Within r2SCAN meta-GGA, tetragonal Ba3In2O5Cl2 in #139 is found to have a volume per atom of 18.9 Å³/atom. When it is measured, the volume is 18.64 Å³/atom (diffraction).
Within the study of adsorption in HSE06 (starting from r²SCAN+rVV10's structures), a (100)-oriented surface of tetragonal CuGaSiTe4 in #82 (slab: large) is found to have a ΔE_ads(CO) at the HSE06 level of -0.60 eV.
trigonal Ca3Hf6N8 in #164 was studied in DFT (PBEsol), where its volume per atom equals 13.1 Å³/atom.
Within HSE06 hybrid DFT, NaCdIn2(PO4)3 in C2/c is found to have a calculated smallest direct gap of 5.20 eV and a calculated band-gap energy (incl. SOC) of 5.18 eV.